Formula	Symmetry	System	observed	Method	Remark	Result
RbLaO(CO3)	P-6m2	-	-	DFT (r2SCAN)	-	density 4.37 g/cm³; energy above competing phases 62 meV/atom; cohesive energy 5.85 eV/atom
B1 YN	-	-	volume = 14.65 Å³/atom (diffraction)	hybrid DFT (HSE06)	-	volume 14.6 Å³ per atom
CaTa2O4	Pbcm	-	-	the study of doping limits (r2SCAN, against HSE06's band edges)	-	n-type doping limit below the conduction-band bottom 1.33 eV
Ge17P6Te3	R-3c	-	-	r2SCAN+rVV10	-	density 5.38 g/cm³; cohesive energy 3.71 eV/atom
RbBa2AgHg2Se2S2F2	C2/m	(150) facet	-	DFT (r2SCAN)	-	surface energy 0.28 J/m²
TiCuSi	I4/mmm	(112) facet, slab: large	-	RPBE	-	adsorption energy of H by RPBE -0.23 eV
NbMo3Co4Si4	P1	-	-	DFT (r2SCAN)	the magnetic order is undecided	magnetic moment 0.00 μB per atom
Bi3O4I	P2/c	-	-	r2SCAN+rVV10	-	density 8.29 g/cm³; energy above competing phases 18 meV/atom; cohesive energy 3.83 eV/atom
ErCo3Si2	Imma	-	-	DFT (r2SCAN)	-	shear modulus 121 GPa; Young's modulus 298 GPa
Ni5Ge3	I4/mmm	-	-	DFT (r2SCAN)	-	bulk modulus 175 GPa
Zr2NbC3	Fddd	-	-	DFT (r2SCAN)	-	density 6.96 g/cm³; energy above competing phases -1 meV/atom; cohesive energy 7.68 eV/atom; states at Fermi level 0.25 per eV per atom
ThFeB4	Pbam	double counting: fixed, kelvin: 600	-	r2SCAN+DMFT at 600 K with a fixed double counting	-	magnetic ions' share of the states at the poorer edge of the gap by DMFT, taken as 0 if there is no gap or a wide band sets it 0.00 %
LaAcCoAlO6	F-43m	-	-	DFT (r2SCAN)	-	magnetic moment 0.00 μB per atom
Li3YN2	Ia-3	-	-	DFT (r2SCAN)	-	shear modulus 47 GPa; Young's modulus 120 GPa
Cd3In3As2PSe3	P3m1	-	-	DFT (r2SCAN)	-	bulk modulus 56 GPa
CsTiW3Si8N16	P-6m2	-	-	DFT (r2SCAN)	-	bulk modulus 98 GPa
NaPb2BiSe4	C2/m	neutral Pb-site vacancy	-	r2SCAN+rVV10	-	change of the net moment by a vacancy 0.00 μB
NiFe2InTe3	C2/m	-	-	DFT (r2SCAN)	-	magnetic moment 0.00 μB per atom
Tl2CdO2	P-3m1	-	-	DFT (r2SCAN)	-	shear modulus 17 GPa; Young's modulus 44 GPa
FeV3N4	P-6m2	-	-	DFT (r2SCAN)	-	density 6.49 g/cm³; energy above competing phases 43 meV/atom; cohesive energy 5.74 eV/atom; states at Fermi level 0.16 per eV per atom
Cs2CdSe2	Ibam	-	-	hybrid DFT (HSE06)	-	calculated band gap 2.95 eV
HfZrC	R3m	-	-	DFT (r2SCAN)	-	formation energy -0.73 eV per atom
Cu3Al2W2O12	Pn-3	(100) facet	-	r2SCAN+U	-	ionization energy 6.39 eV
NdNiGa	P4/nmm	-	-	DFT (r2SCAN)	4f moments left out	magnetic moment 0.00 μB per atom